Simulation summary

MACE-MPA-0+D3(BJ) (machine-learned potential) run on C8H5ClN4 (P-1), at 4.5 GPa finished: mean atomic volume = 9.6 Å3/atom [measured: C8H5ClN4 (P-1) at ambient pressure: volume = 11.48 Å³/atom (187 K, diffraction)]
r²SCAN run on Fe6CAs2 (P-31m), at a pressure of 10 GPa finished: calculated band gap = 0.00 eV
HSE run on indium palladium telluride InPd6Te (P4/mmm) finished: mean atomic volume = 16.2 Å3/atom
GGA-PBEsol run on Sn5C4O (Immm), ε_biax = -1.5% in the (001) plane finished: mean atomic volume = 13.5 Å3/atom
PBEsol+DMFT run on Mo-Ir-Co compound MoIr2Co (Ama2), +3% [100] uniaxial strain, lateral dimensions fixed finished: maximum dynamically screened moment of a d shell in the paramagnetic state = 0.433 μB, maximum instantaneous local moment of a d shell = 1.775 μB, mass enhancement m*/m = 1.436
HSE06+D3 run on C7H6ClNO2 (P-1), at a pressure of 4.5 GPa finished: a-axis length = 3.462 angstrom, lattice parameter b = 5.301 angstrom, unit-cell parameter c = 16.36 angstrom, density = 1.932 g/cc, average nearest-neighbor distance = 1.193 angstrom, minimum distance from H to its nearest neighbors = 1.076 angstrom [measured: C7H6ClNO2 (P-1): a = 3.872, b = 5.807, c = 17.372 Å (single crystal, 293 K, single-crystal X-ray diffraction, on the paper's own axes)]
HSE06+D3(BJ) run on C7H5Br2NO2 (P-1), at a pressure of 2 GPa finished: mean atomic volume = 10.8 Å3/atom [measured: C7H5Br2NO2 (P-1) at ambient pressure: volume = 12.35 Å³/atom (293 K, diffraction)]
LDA run on Sr4Sb2S (I4/mmm) finished: directional harmonic mean hole mass ⟨1/mh*⟩⁻¹ = 0.267 m₀
LDA run on Nb-Ir compound NbIr3 (P63/mmc) finished: electronic density of states near the Fermi level (within about 0.2 eV) = 0.372 states/eV per atom
r2SCAN+D3(BJ) run on Te3Se4 (C2/m) finished: mean atomic volume = 30.0 Å3/atom
PET-OMAD-S (machine-learned potential) run on Ag2GeSSe2 (Cmc21), ε_biax = +2.4% in the (001) plane finished: E_strain = 6.900 meV atom⁻¹, mean in-plane stress (negative in compression) = 1.839 GPa
GGA-PBEsol run on CoNiAgSb4 (C2/m), +1% biaxial strain in the (010) plane, other dimensions held finished: electronic density of states near the Fermi level (within about 0.4 eV) = 0.552 states/eV per atom, E_strain = 2.552 meV atom⁻¹, mean in-plane stress (negative in compression) = 1.966 GPa